Calculated properties

Compound; Symmetry; System; Theory; Remark; Result; expt.
MnBi₂Te₄; #166; -; rev-vdW-DF2; -; "a 4.316 Å; c-axis length 41.12 Å; volumetric mass density 7.382 g/cm^3; average nearest-neighbour interatomic distance 2.994 Å"; a = 4.328, c = 40.912 Å (single crystal, single-crystal X-ray diffraction)
cubic Rb3Bi; Fm-3m; +1.6% uniaxial strain along [110], other dimensions held; r²SCAN; -; "strain energy Es 0.818 meV per atom; uniaxial stress σ (positive in tension) 0.359 GPa"; -
Li12Mn4SO11; Amm2; -; HSE; not the ground state; max. atomic spin moment ms 3.154 μB; -
cubic ZrN; -; -; PET-OMat-S (machine-learned potential); -; bulk modulus K 239 GPa; bulk modulus = 216 GPa (single crystal, from measured single-crystal elastic constants)